Computed values

| Compound | Symmetry | lab value | Theory | Result |
|---|---|---|---|---|
| Pb3SnSe3I2 | R3m | - | r2SCAN+rVV10 | calculated minimum direct band gap 0.77 eV |
| UTi2TeO10 | C2/c | - | HSE06 | calculated minimum direct band gap 3.91 eV |
| Ti$_2$O$_3$(OH)$_2$·2H$_2$O | C2/m | - | HSE06 | calculated minimum direct band gap 4.65 eV |
| ordered Cs$_2$Te$_{0.5}$S$_{2.5}$ | Pmc2$_1$ | - | HSE06 | calculated minimum direct band gap 2.11 eV; calculated energy gap including spin-orbit interaction 2.09 eV |
| Bi1 Na1 O6 Te1 | P312 | - | HSE06 | calculated minimum direct band gap 3.14 eV |
| LiZrPdTl | F-43m | - | HSE06 | calculated minimum direct band gap 1.49 eV |
| Br2 Sn1 | Pnma | band gap 3.4 eV | HSE06 | calculated minimum direct band gap 3.12 eV |
| Ca1 Cd1 O2 | I4$_1$/amd | Cd0.5Ca0.5O (alloy, Fm-3m): optical gap 2.83 eV | HSE06 | calculated minimum direct band gap 3.51 eV |
| C1 N2 Pb3 S2 | C2/m | - | r2SCAN+rVV10 | calculated minimum direct band gap 1.62 eV |
| Ag1 O1 P1 Th1 | P4/nmm | - | HSE06 | calculated minimum direct band gap 0.73 eV |
| Cu2 Ga1 I1 Te2 | I$\bar{4}$m2 | - | HSE06 | calculated minimum direct band gap 1.11 eV |
| ordered Cs$_{0.5}$K$_{0.5}$I | Fm$\bar{3}$m | - | HSE06 | calculated minimum direct band gap 4.82 eV |
| Al1 Br4 Li1 | P2$_1$/m | - | HSE06 | calculated minimum direct band gap 5.85 eV |
| CsSbTe2 | R3m | - | r2SCAN+rVV10 | calculated minimum direct band gap 1.39 eV |
| CsSn2I4Br | I4/mcm | - | HSE06 | calculated minimum direct band gap 2.73 eV |
| Mg3 N1 O3 Sc1 | P4/nmm | - | HSE06 | calculated minimum direct band gap 1.49 eV; density ρ 3.76 g/cm3; energy relative to competing phases 36 meV/atom |
| Cl6 Na2 Pb1 | P$\bar{3}$1m | - | HSE06 | calculated minimum direct band gap 2.33 eV |
| Pt1 Se1 Sn1 | Pca2$_1$ | - | HSE06 | calculated minimum direct band gap 0.91 eV; density ρ 10.51 g/cm3; energy relative to competing phases -110 meV/atom |
| Bi1 Ga1 Na4 O6 | C2 | - | HSE06 | calculated minimum direct band gap 3.41 eV; density ρ 5.46 g/cm3; energy relative to competing phases 22 meV/atom |
| Ag1 Bi1 S2 | R$\bar{3}$m | - | HSE06 | calculated minimum direct band gap 1.85 eV |
| As1 Cd1 K1 | P4/nmm | - | HSE06 | calculated minimum direct band gap 0.90 eV |
| Be2 Ca1 N2 | I4/mcm | - | HSE06 | calculated minimum direct band gap 3.79 eV |
| K1 Mo1 O6 V1 | Cc | - | PBEsol | calculated minimum direct band gap 2.46 eV |
| GeSbAsO6 | P312 | - | HSE06 | calculated minimum direct band gap 3.27 eV; density ρ 5.90 g/cm3; energy relative to competing phases 87 meV/atom |